* Pt$_{3}$AlAgO$_{8}$ [R3m], +2% biaxial strain parallel to (0001): DFT (PBEsol) unit-cell parameter a 6.228 Å, unit-cell parameter c 13.85 Å, crystal density 9.082 g/cm^3, average distance from each atom to its closest neighbor 2.011 Å, minimum first-shell distance around Al 1.964 Å, longest Al bond length in the first coordination shell 2.165 Å
* HfZr2S6, sheet, +0.75% uniaxial strain in its plane, at right angles to a shortest lattice vector: DFT (PBEsol) unit-cell parameter a 3.615 Å, b-axis lattice constant 18.94 Å, average distance from each atom to its closest neighbor 2.538 Å, height difference Δz between the highest and lowest atoms 2.898 Å, minimum first-shell distance around Hf 2.530 Å, longest Hf bond length in the first coordination shell 2.531 Å
* Sn$_{2}$S$_{3}$Se [Cm], under 1.5 GPa: r2SCAN+D3(BJ) unit-cell parameter a 24.16 Å, b-axis lattice constant 3.681 Å, unit-cell parameter c 6.368 Å, crystal density 5.014 g/cm^3, average distance from each atom to its closest neighbor 2.583 Å, minimum first-shell distance around Se 2.672 Å
* BiCuH$_{4}$ [Cmmm], under 4 GPa: rev-vdW-DF2 unit-cell parameter a 6.142 Å, b-axis lattice constant 6.805 Å, unit-cell parameter c 3.038 Å, crystal density 7.233 g/cm^3, average distance from each atom to its closest neighbor 1.750 Å
* HfZrPb$_{2}$O$_{6}$ [R3m], uniaxial [0001] strain of -0.8%: r2SCAN meta-GGA unit-cell parameter a 5.879 Å, unit-cell parameter c 14.46 Å, crystal density 8.981 g/cm^3, average distance from each atom to its closest neighbor 2.111 Å, mean transverse strain ε$_{trans}$ 0.191 %
* PdPt$_{3}$GeSi$_{3}$ [Pm], uniaxial [100] strain of -2%: DFT-LDA unit-cell parameter a 5.459 Å, b-axis lattice constant 3.616 Å, unit-cell parameter c 5.989 Å, crystal density 11.92 g/cm^3, average distance from each atom to its closest neighbor 2.412 Å, minimum first-shell distance around Pt 2.391 Å
* Zr2Br3Cl5 [P1], -2% biaxial strain in the (001) plane: PBE+D3(BJ) unit-cell parameter a 6.183 Å, b-axis lattice constant 6.362 Å, unit-cell parameter c 7.759 Å, crystal density 3.439 g/cm^3, average distance from each atom to its closest neighbor 2.438 Å, minimum first-shell distance around Zr 2.327 Å
* ZnMgO$_{2}$ [Pmn2$_{1}$], uniaxial [001] strain of +3%: DFT (PBE) unit-cell parameter a 3.272 Å, b-axis lattice constant 5.622 Å, unit-cell parameter c 5.398 Å, crystal density 4.069 g/cm^3, average distance from each atom to its closest neighbor 1.995 Å, minimum first-shell distance around Zn 2.002 Å
* MoWNbS$_{6}$, freestanding sheet: DFT (PBE) unit-cell parameter a 3.252 Å, b-axis lattice constant 16.92 Å, average distance from each atom to its closest neighbor 2.424 Å, height difference Δz between the highest and lowest atoms 3.137 Å
* AgCoSi$_{2}$As$_{2}$ [R3m]: DFT (PBEsol) unit-cell parameter a 3.855 Å, unit-cell parameter c 23.07 Å, crystal density 6.254 g/cm^3, average distance from each atom to its closest neighbor 2.416 Å
* TaRbCs$_{2}$O$_{8}$ [I$\bar{4}$2m]: DFT-LDA unit-cell parameter a 7.205 Å, unit-cell parameter c 7.696 Å, crystal density 5.488 g/cm^3, average distance from each atom to its closest neighbor 1.848 Å, minimum first-shell distance around Cs 2.857 Å, longest Cs bond length in the first coordination shell 3.343 Å
* S2 Se2 V1 W1 [P-6m2, #187], +1% axial strain in the [1-100] direction: PBE+D3(BJ) unit-cell parameter a 3.239 Å, unit-cell parameter c 12.08 Å, crystal density 6.952 g/cm^3, average distance from each atom to its closest neighbor 2.443 Å, minimum first-shell distance around S 2.362 Å, longest S bond length in the first coordination shell 2.370 Å
* W$_{2}$Se$_{3}$Te [P3m1]: rev-vdW-DF2 unit-cell parameter a 3.359 Å, unit-cell parameter c 13.35 Å, crystal density 9.323 g/cm^3, average distance from each atom to its closest neighbor 2.581 Å, minimum first-shell distance around W 2.549 Å, longest W bond length in the first coordination shell 2.719 Å
* NbZrO$_{4}$ [P$\bar{4}$m2], +1.5% biaxial strain parallel to (001): r2SCAN meta-GGA unit-cell parameter a 3.629 Å, unit-cell parameter c 5.093 Å, crystal density 6.144 g/cm^3, average distance from each atom to its closest neighbor 2.069 Å, minimum first-shell distance around Zr 2.083 Å, longest Zr bond length in the first coordination shell 2.083 Å
* Al$_{4}$TeSe$_{2}$S [P3m1]: PBE+D3(BJ) unit-cell parameter a 3.771 Å, unit-cell parameter c 16.28 Å, crystal density 3.523 g/cm^3, average distance from each atom to its closest neighbor 2.473 Å, minimum first-shell distance around Se 2.464 Å, longest Se bond length in the first coordination shell 2.466 Å
* Ti$_{2}$La$_{3}$N$_{3}$O$_{4}$ [Immm]: DFT (PBE) unit-cell parameter a 3.889 Å, b-axis lattice constant 4.003 Å, unit-cell parameter c 20.78 Å, crystal density 6.351 g/cm^3, average distance from each atom to its closest neighbor 2.155 Å
* Sn$_{3}$S$_{4}$Se$_{2}$ [P$\bar{3}$m1], +1.5% biaxial strain parallel to (0001): PBE+D3(BJ) unit-cell parameter a 3.779 Å, unit-cell parameter c 17.30 Å, crystal density 4.986 g/cm^3, average distance from each atom to its closest neighbor 2.635 Å, minimum first-shell distance around S 2.613 Å, longest S bond length in the first coordination shell 2.616 Å
* TaNbN2 [P3m1], +2% uniaxial strain along [11-20]: DFT (PBEsol) unit-cell parameter a 2.954 Å, unit-cell parameter c 16.55 Å, crystal density 11.88 g/cm^3, average distance from each atom to its closest neighbor 2.187 Å, minimum first-shell distance around Ta 2.183 Å, longest Ta bond length in the first coordination shell 2.213 Å
* Mo1 S1 Se3 V1 [P3m1, #156], -1% isotropic strain within the (0001) plane: PBE+D3(BJ) unit-cell parameter a 3.216 Å, unit-cell parameter c 12.39 Å, crystal density 6.223 g/cm^3, average distance from each atom to its closest neighbor 2.450 Å, minimum first-shell distance around V 2.333 Å, longest V bond length in the first coordination shell 2.488 Å
* NiCo$_{3}$SiGe [Pm], +3% biaxial strain parallel to (010): DFT (PBE) unit-cell parameter a 5.148 Å, b-axis lattice constant 3.653 Å, unit-cell parameter c 7.397 Å, crystal density 8.026 g/cm^3, average distance from each atom to its closest neighbor 2.350 Å, minimum first-shell distance around Si 2.302 Å
* Al$_{3}$Ga$_{3}$AsP$_{5}$ [P1], under 2 GPa: DFT (PBE) unit-cell parameter a 5.500 Å, b-axis lattice constant 6.731 Å, unit-cell parameter c 7.775 Å, crystal density 3.463 g/cm^3, average distance from each atom to its closest neighbor 2.370 Å, minimum first-shell distance around Al 2.361 Å
* hexagonal ReB2 [P63/mmc]: r2SCAN meta-GGA unit-cell parameter a 2.906 Å, unit-cell parameter c 7.476 Å, crystal density 12.62 g/cm^3, average distance from each atom to its closest neighbor 1.958 Å; vs experimental value: a = 2.9, c = 7.476 Å (powder X-ray diffraction), density = 12.68 g/cm³ (hexagonal, theoretical density from lattice)
* CdTe$_{5}$ [Pmna], uniaxial [010] strain of +1%: PBE+D3(BJ) unit-cell parameter a 7.863 Å, b-axis lattice constant 6.179 Å, unit-cell parameter c 7.644 Å, crystal density 6.711 g/cm^3, average distance from each atom to its closest neighbor 3.014 Å, minimum first-shell distance around Cd 3.075 Å
* Zr2InS3 [P-3m1]: DFT (PBE) unit-cell parameter a 3.675 Å, unit-cell parameter c 11.34 Å, crystal density 4.927 g/cm^3, average distance from each atom to its closest neighbor 2.726 Å, minimum first-shell distance around In 3.433 Å, longest In bond length in the first coordination shell 3.675 Å
* AlScN$_{2}$ [R$\bar{3}$m]: DFT (PBE) unit-cell parameter a 3.057 Å, unit-cell parameter c 14.81 Å, crystal density 4.154 g/cm^3, average distance from each atom to its closest neighbor 2.128 Å, minimum pair distance r$_{min}$ around Al sites 2.101 Å
* CdZnO2 [P-4m2], -1.2% biaxial strain in the (001) plane: DFT (PBEsol) unit-cell parameter a 3.325 Å, unit-cell parameter c 4.996 Å, crystal density 6.305 g/cm^3, average distance from each atom to its closest neighbor 2.033 Å, minimum first-shell distance around O 1.981 Å, longest O bond length in the first coordination shell 2.187 Å
* TaNO [C2/m], -1.6% biaxial strain parallel to (001): r2SCAN meta-GGA unit-cell parameter a 12.88 Å, b-axis lattice constant 3.802 Å, unit-cell parameter c 6.787 Å, crystal density 8.832 g/cm^3, average distance from each atom to its closest neighbor 1.933 Å, minimum first-shell distance around O 1.910 Å; vs experimental value: TaNO (C2/m): a = 12.931, b = 3.874, c = 6.698 Å (powder X-ray diffraction, on the paper's own axes)
* NbAsO$_{5}$ (niobyl arsenate) [P4/nmm], uniaxial [110] strain of -2%: DFT (PBE) unit-cell parameter a 6.726 Å, unit-cell parameter c 4.188 Å, crystal density 4.346 g/cm^3, average distance from each atom to its closest neighbor 1.721 Å, minimum first-shell distance around O 1.701 Å, longest O bond length in the first coordination shell 1.772 Å
* MgPb2S2Se [Immm]: DFT (PBE) unit-cell parameter a 4.070 Å, b-axis lattice constant 5.889 Å, unit-cell parameter c 12.50 Å, crystal density 6.450 g/cm^3, average distance from each atom to its closest neighbor 2.828 Å, minimum first-shell distance around Mg 2.692 Å
* TaFeS$_{4}$ [P$\bar{6}$m2]: rev-vdW-DF2 unit-cell parameter a 3.247 Å, unit-cell parameter c 11.64 Å, crystal density 5.704 g/cm^3, average distance from each atom to its closest neighbor 2.376 Å, minimum first-shell distance around Ta 2.460 Å, longest Ta bond length in the first coordination shell 2.460 Å
* ZrHfSi$_{2}$O$_{8}$ [I$\bar{4}$m2], under 6 GPa: DFT (PBEsol) unit-cell parameter a 6.535 Å, unit-cell parameter c 5.936 Å, crystal density 5.946 g/cm^3, average distance from each atom to its closest neighbor 1.700 Å, minimum first-shell distance around O 1.620 Å, longest O bond length in the first coordination shell 1.621 Å
* NbTi$_{2}$N$_{3}$ [I4/mmm]: DFT (PBEsol) unit-cell parameter a 3.024 Å, unit-cell parameter c 12.78 Å, crystal density 6.554 g/cm^3, average distance from each atom to its closest neighbor 2.092 Å, minimum first-shell distance around Nb 2.138 Å, longest Nb bond length in the first coordination shell 2.167 Å